We ran PBEsol on AgZn intermetallic (space group #187) and found that its crystallographic density D_x is 9.346 g/cm³, its mean nearest-neighbour distance is 2.729 Å, its lattice constant a is 2.860 Å, its unit-cell parameter c is 4.346 Å and its minimum nearest-neighbour distance for Ag is 2.729 Å.

We ran PBE on rock-salt tantalum(IV) carbide (space group #225) and found that its crystallographic density D_x is 14.26 g/cm³, its mean nearest-neighbour distance is 2.239 Å, its lattice constant a is 4.479 Å and its mean Ta-site bond distance (CN = 6) is 2.239 Å. Experiment gives it a density of 14.53 g/cm³ (NaCl type, theoretical (from lattice)) and a = 4.445 Å (X-ray diffraction).